crystal & symmetry & experimental value & functional & atomic volume [Å^3/atom] \\
\hline
CoGaGe & #216 & - & r2SCAN & 14.5 \\
AlW$_{3}$O$_{8}$ & #2 & - & r2SCAN+U & 10.7 \\
MgAlTi$_{6}$N$_{8}$ & #225 & - & PBEsol & 9.2 \\
NaTa$_{2}$CN$_{2}$ & #164 & - & r2SCAN & 11.6 \\
CuAuB$_{2}$Se$_{4}$ & #82 & - & r2SCAN & 18.0 \\
Li$_{4}$Cu$_{2}$Te$_{3}$ & #164 & - & r2SCAN+D4 & 20.6 \\
K$_{2}$In$_{2}$As$_{3}$ & #12 & K2In2As3 (P21/c): volume = 28.87 Å³/atom (diffraction) & r2SCAN & 32.3 \\
InIr2S4 & Fd-3m & - & r2SCAN+rVV10 & 19.8 \\
Cs$_{4}$OI$_{2}$ & #139 & - & r2SCAN+rVV10 & 45.4 \\
ordered Sr$_{0.5}$Ca$_{0.5}$SbS$_{2}$F & #4 & - & r2SCAN+rVV10 & 22.0 \\
Sc2Sn3Te6 & C2/m & - & r2SCAN+rVV10 & 31.7 \\
Ru$_{6}$Au$_{7}$Ge$_{2}$Si$_{3}$ & #123 & - & r2SCAN & 14.8 \\
AlV$_{3}$O$_{6}$F$_{2}$ & #8 & - & r2SCAN+U & 11.3 \\
Nd$_{3}$ScBi$_{5}$ & #193 & - & r2SCAN+rVV10 & 29.2 \\
AlTiO3 & R32 & - & r2SCAN & 9.5 \\
Cs$_{2}$I$_{4}$O$_{11}$ & #4 & Cs2I4O11 (P21/c): volume = 19.29 Å³/atom (293 K, diffraction) & HSE06 & 20.0 \\
Cs12Cd13Te22 & P2 & - & r2SCAN+rVV10 & 39.7 \\
InTiS2 & P63/mmc & - & r2SCAN & 21.4 \\
WOF$_{2}$ & #140 & - & r2SCAN+U & 14.9 \\
Hf$_{4}$TaN$_{4}$ & #87 & - & r2SCAN & 12.5 \\
Fe$_{3}$Al$_{2}$Si$_{3}$O$_{12}$ & #230 & volume = 9.54 Å³/atom (100 K, diffraction) & r2SCAN+U & 9.6 \\
VRu$_{3}$ & #221 & - & PBEsol & 13.3 \\
Hf$_{5}$OsGe$_{3}$ & #193 & - & PBEsol & 18.2 \\
SrBrF5 & P21/m & - & PBE0 & 19.6 \\